DFT results

Compound & Space group & Case & Theory & Remark & Highest zone-center phonon [cm⁻¹] & experiment \\
\hline
chromium tantalum nitride CrTaN$_2$ & R-3m, no. 166 & - & MACE-MPA-0 (machine-learned potential) & without LO-TO splitting & 529 & - \\
ordered Hg$_{0.25}$Zn$_{0.75}$S & Pm, no. 6 & +3% biaxial strain in the (010) plane, other dimensions held & PBEsol & without LO-TO splitting & 311 & - \\
germanium diselenide (GeSe$_2$) & I-42d, no. 122 & - & PET-OMat-S (machine-learned potential) & without LO-TO splitting & 280 & - \\
WMo & Cmmm & -1% biaxial strain in the (010) plane & PET-OMat-S (machine-learned potential) & without LO-TO splitting & 247 & - \\
indium gallium aluminum phosphide InGaAlP$_3$ & P3m1, no. 156 & - & PBE & without LO-TO splitting & 421 & - \\
layered LCO & R-3m, no. 166 & - & PBE & without LO-TO splitting & 569 & highest zone-centre phonon = 595 cm⁻¹ (rhombohedral layered, Raman spectroscopy) \\
antifluorite magnesium stannide & Fm-3m, no. 225 & at 3 GPa & PBE & without LO-TO splitting & 229 & Mg2Sn (antifluorite, Fm-3m) at ambient pressure: highest zone-centre phonon = 221 cm⁻¹ (ceramic, 300 K, Raman spectroscopy) \\
barium titanium lead oxide Ba$_2$TiPbO$_6$ & P4/mmm, no. 123 & - & r2SCAN & without LO-TO splitting & 689 & - \\
alpha-CsCl & Pm-3m & at 2 GPa & PBEsol & without LO-TO splitting & 120 & CsCl (Pm-3m): highest zone-centre phonon = 101 cm⁻¹ (film, far-infrared transmission) \\
ordered Sc$_{0.5}$In$_{0.5}$N & P4/mmm, no. 123 & +1% uniaxial strain along [110], other dimensions held & r2SCAN & without LO-TO splitting & 524 & - \\
TiPt3Al8 & C222 & - & PET-OMat-S (machine-learned potential) & without LO-TO splitting & 391 & - \\
hafnium platinum sulfide HfPtS$_4$ & P2/m, no. 10 & -3% uniaxial strain along [001] & PBE+D3(BJ) & without LO-TO splitting & 353 & - \\
PbSi4C3Ge2 & I-4m2 & - & MACE-MPA-0 (machine-learned potential) & doubtful: it relaxed to a cell whose proportions differ from the given one's by over 8%; without LO-TO splitting & 638 & - \\
MgCdSSe & R3m & +2.4% uniaxial strain along [0001] & vdW-DF & without LO-TO splitting & 315 & - \\
lithium ruthenium nitride LiRuN & P6$_3$mc, no. 186 & +2.4% biaxial strain in the (0001) plane & PBE & without LO-TO splitting & 580 & - \\
In4Se3S & P3m1 & - & PBE+D3(BJ) & without LO-TO splitting & 261 & - \\